ScPdCu [Cmcm], (100) surface, 8.5 Å film
functional: r²SCAN+D3(BJ)-ATM
theoretical band gap: 0.00 eV

rhombohedral La₂CSe [R3̄m]
functional: DFT-HSE06
theoretical band gap: 0.34 eV

tetragonal AuCu₂ [I4₁/amd], (001) facet, thickness t = 23.0 Å
functional: v2-sregTM
theoretical band gap: 0.00 eV

hexagonal MgScAu₂ [P6₃/mmc], (112̄0) facet, thickness t = 11.3 Å
functional: DFT-HSE06
theoretical band gap: 0.00 eV

rhombohedral KOsF₆ [R3̄], (112̄0) facet, thickness t = 11.3 Å
functional: DFT-PBEsol
theoretical band gap: 0.88 eV

cubic TaIrGe [F4̄3m], (110) facet, thickness t = 12.6 Å
functional: DFT-HSE06
theoretical band gap: 0.23 eV
measured: bulk TaIrGe (cubic half-Heusler (LiAlSi-type), F-43m): band gap 1.64 eV (ceramic, 300 K, UV-vis diffuse reflectance)

MgRh2Zn2 [P4/mbm], (100) surface, 6.9 Å film
functional: DFT-HSE06
theoretical band gap: 0.00 eV

Hf4Zr3Ti [Pmn21], (110) surface, 10.6 Å film
functional: DFT-r2SCAN
theoretical band gap: 0.00 eV

orthorhombic TiRu₄Si₃ [Pmmm]
functional: DFT-PBEsol
theoretical band gap: 0.00 eV

Co, thin film exposing the (0001) face, ≈10 Å thick, Co → Ir substitution at the outermost Co sites
functional: DFT-HSE06
theoretical band gap: 0.00 eV

rhombohedral Sc₂AsSe [R3̄m], (112̄0) facet, thickness t = 9.5 Å
functional: DFT-PBEsol
theoretical band gap: 0.00 eV

wolframite-type MgMoO₄, (001) facet, thickness t = 9.8 Å
functional: DFT-r2SCAN
theoretical band gap: 3.42 eV
measured: MgMoO4 (C2/m): optical gap 4.97 eV (the energy at which the edge's Urbach tails converge, from 100 to 500 K, by optical absorption, on a single crystal)

tetragonal BeCdSe₂ [I4̄2d], (110) facet, thickness t = 4.0 Å
functional: HSEsol
theoretical band gap: 3.58 eV

triclinic Pb₂AuI₇ [P1̄], (100) facet, thickness t = 8.6 Å
functional: DFT-r2SCAN
theoretical band gap: 1.18 eV

orthorhombic Cu₂InSn [Pmmn], (001) facet, thickness t = 7.1 Å
functional: DFT-HSE06
theoretical band gap: 0.00 eV

tetragonal FeCoNi₃ [I4mm], (100) facet, thickness t = 3.7 Å
functional: DFT-PBEsol
theoretical band gap: 0.00 eV

tetragonal RuPt₂ [I4/mmm], (001) facet, thickness t = 17.5 Å
functional: HISS
theoretical band gap: 0.00 eV

tetragonal Ti₃Co₂Zn [P4/mmm]
functional: PBEsol+DMFT
theoretical band gap: 0.00 eV

Pb3SnSSe3 [Cm], (010) surface, 6.4 Å film
functional: HSE12+SOC
theoretical band gap: 1.08 eV

TaMoO4 [I41md], (110) surface, 4.9 Å film
functional: DFT-PBEsol
theoretical band gap: 0.00 eV

triclinic ordered Ir₂Te₀.₇₅S₂.₂₅ [P1]
functional: DFT-HSE06
theoretical band gap: 1.09 eV

orthorhombic NaO₃ [Imm2]
functional: DFT-HSE06
theoretical band gap: 0.00 eV

monoclinic PdSnSe₃ [P2₁/m], two-dimensional (2D) nanosheet, thickness of 2 layers
functional: HSE12s
theoretical band gap: 0.00 eV

orthorhombic Ti₅NbIr₆ [Immm], (001) facet, thickness t = 12.2 Å
functional: DFT-HSE06
theoretical band gap: 0.00 eV

tetragonal Nb₆WPt [I4/mmm], (100) facet, thickness t = 6.9 Å
functional: DFT-HSE06
theoretical band gap: 0.00 eV

tetragonal Au₂LiPO₄ [I4̄]
functional: DFT-HSE06
remark: doubtful
theoretical band gap: 1.03 eV

orthorhombic ordered Cd₀.₄Hg₀.₆Te [Imm2], (100) facet, thickness t = 6.9 Å
functional: DFT-HSE06
theoretical band gap: 1.70 eV

monoclinic LaBiO₂Se [P2₁/m]
functional: HSE12s
theoretical band gap: 3.09 eV

monoclinic SrSbS₂I [P2₁/m], (110) facet, thickness t = 16.8 Å
functional: DFT-PBEsol
remark: doubtful: the cells may differ in a second way, such as a distortion that only some of them made, so their differences needn't come from the stated change
theoretical band gap: 1.78 eV

cubic Pb₃SnO [Pm3̄m]
functional: DFT (LDA)
theoretical band gap: 0.00 eV

orthorhombic Ti₂C [Pnma]
functional: DFT-PBEsol
theoretical band gap: 0.00 eV

Ta₂W, thin film exposing the (001) face, ≈10 Å thick, Ta → Ti substitution at the outermost Ta sites
functional: HSEsol
theoretical band gap: 0.00 eV